{"compound": "monoclinic La₂CrMoO₈", "space_group": "C2", "system": "uniaxial [001] strain of +3%", "method": "PBEsol0", "magnetization M [μB/atom]": 0.17}
{"compound": "monoclinic BaYAg₄", "space_group": "C2/m", "method": "r2SCAN", "average DOS within approximately ±0.4 eV of the Fermi level [states/eV per atom]": 0.582, "highest zone-center phonon frequency of the computed cell [cm-1]": 153.8}
{"compound": "tetragonal AgAlSiS₄", "space_group": "I-4", "system": "under biaxial strain of +1% in the (001) plane", "method": "r2SCAN", "atomic volume [Å^3/atom]": 22.3}
{"compound": "cubic MgY₃O", "space_group": "Pm-3m", "method": "LAK", "atomic volume [Å^3/atom]": 23.4}
{"compound": "trigonal Rh₃PtGa₂", "space_group": "P-3m1", "method": "r2SCAN", "crystal density [g/cm3]": 12.67, "nearest-neighbor distance averaged over all atoms [Å]": 2.559, "lattice constant a [Å]": 4.280, "unit-cell edge length c [Å]": 5.313, "mean distance d_avg of the 14 nearest atoms from the Pt site [Å]": 2.800}
{"compound": "stannite-type Cu₂ZnSnS₄", "system": "uniaxial [100] strain of +1.5%", "method": "N12", "atomic volume [Å^3/atom]": 19.5, "experiment": "unstrained Cu2ZnSnS4 (I-4): volume 20.02 Å³/atom (293 K, diffraction)"}
{"compound": "BaCaPd4Zn4", "space_group": "Cmmm", "method": "PBEsol", "polycrystalline P-wave velocity [km s⁻¹]": 3.779, "transverse sound velocity vt of the polycrystalline aggregate [km s⁻¹]": 1.618, "Debye temperature from elastic wave velocities [K]": 202.5}
{"compound": "trigonal YGa₄AlAs₆", "space_group": "P3m1", "method": "r2SCAN+D3(BJ)", "electron effective mass m* [m0]": 0.12}
{"compound": "rhombohedral CaZnBr₂", "space_group": "R-3m", "method": "HSE06", "formation energy [eV per atom]": -1.44}
{"compound": "tetragonal HfNiCu", "space_group": "I4mm", "method": "MACE-MPA-0 (machine-learned potential)", "atomic volume [Å^3/atom]": 14.9}
{"compound": "tetragonal InAlPAs", "space_group": "P-4m2", "method": "r2SCAN", "atomic volume [Å^3/atom]": 24.2}
{"compound": "tetragonal ScHfSb", "space_group": "P4/nmm", "method": "r2SCAN+rVV10", "atomic volume [Å^3/atom]": 22.7}
{"compound": "cubic Au₇Cu", "space_group": "Fm-3m", "method": "PET-OMat-S (machine-learned potential)", "formation energy [eV per atom]": 0.00}
{"compound": "HfPtAgCu", "space_group": "I-4m2", "method": "MVS", "average DOS within approximately ±0.2 eV of the Fermi level [states/eV per atom]": 0.424, "Fermi velocity averaged over the Fermi surface [10⁵ m/s]": 3.297}
{"compound": "rhombohedral Mg₂SSe", "space_group": "R-3m", "system": "under biaxial strain of +1% in the (0001) plane", "method": "PBEsol", "lowest Γ-point phonon frequency excluding acoustic modes (imaginary reported as negative) [cm-1]": 131.8, "average lattice thermal conductivity at 300 K [W/mK]": 4.900, "in-plane (⊥ c) lattice thermal conductivity at 300 K [W/mK]": 4.767, "phonon thermal conductivity along the c-axis at 300 K [W/mK]": 5.165, "mean κ_lat of the monoisotopic crystal at T = 300 K [W/mK]": 5.023}
{"compound": "trigonal PSeCl", "space_group": "P3m1", "method": "LDA", "elastic stiffness constant C13 [GPa]": 15.74, "elastic stiffness constant C33 [GPa]": 41.03, "elastic stiffness constant C44 [GPa]": 14.26, "isotropic Poisson ratio (VRH)": 0.243}
{"compound": "BeLi2Cl4", "space_group": "I-42m", "method": "TM", "electron effective mass m* [m0]": 0.51}
{"compound": "fluorite-type PtAl₂", "space_group": "Fm-3m", "system": "uniaxial [111] strain of -2.4%", "method": "SevenNet-l3i5 (machine-learned potential)", "lowest Γ-point phonon frequency excluding acoustic modes (imaginary reported as negative) [cm-1]": 193.7}
{"compound": "rhombohedral KNbSe₃", "space_group": "R-3", "method": "MACE-MPA-0 (machine-learned potential)", "remark": "doubtful", "formation energy [eV per atom]": -0.91}
{"compound": "LaCoP", "space_group": "I41md", "method": "r2SCAN", "remark": "doubtful: a missing or small moment may come from starting with too little spin, or none", "atomic volume [Å^3/atom]": 18.8}
{"compound": "orthorhombic GaAl₃P₃Sb", "space_group": "Amm2", "system": "keeping the GaAl₃P₃As lattice", "method": "N12-SX", "calculated bandgap [eV]": 0.86}
{"compound": "cubic RhAl₃", "space_group": "Pm-3n", "method": "TM", "atomic volume [Å^3/atom]": 14.4}
{"compound": "orthorhombic Al₂STe₂", "space_group": "Imm2", "method": "HISS", "calculated bandgap [eV]": 3.57}
{"compound": "Cs2KLuCl6", "space_group": "Fm-3m", "method": "r2SCAN0", "atomic volume [Å^3/atom]": 34.0}
{"compound": "cubic PtAg₃", "space_group": "Pm-3m", "method": "r2SCAN+SOC", "formation energy [eV per atom]": 0.00}
{"compound": "trigonal NiGa₂O₄", "space_group": "P-3m1", "method": "LDA+U", "maximum atom-resolved spin moment [μ_B]": 1.762}
{"compound": "Al3PSb2", "space_group": "Pmm2", "method": "PET-OMat-S (machine-learned potential)", "atomic volume [Å^3/atom]": 26.7}
{"compound": "trigonal BaSi2", "space_group": "P-3m1", "system": "-0.75% biaxial strain in the (11-20) plane", "method": "r2SCAN", "λe-ph": 0.353, "electron mean free path (EMFP) at 300 K [nm]": 9.117}
{"compound": "TiAg2Al3", "space_group": "Pm", "system": "on the lattice of TiCu2Al3", "method": "HSE06", "average DOS within approximately ±0.2 eV of the Fermi level [states/eV per atom]": 0.261}
{"compound": "tetragonal LaYH₄", "space_group": "P4/mmm", "system": "1/1 superlattice", "method": "SevenNet-l3i5 (machine-learned potential)", "atomic volume [Å^3/atom]": 13.4}
{"compound": "ZrNiAs", "space_group": "P63/mmc", "method": "r2SCAN", "formation energy [eV per atom]": -0.97}
{"compound": "orthorhombic Si₂Ge₃C", "space_group": "Imm2", "system": "at 5 GPa", "method": "r2SCAN", "average DOS within approximately ±0.2 eV of the Fermi level [states/eV per atom]": 0.026}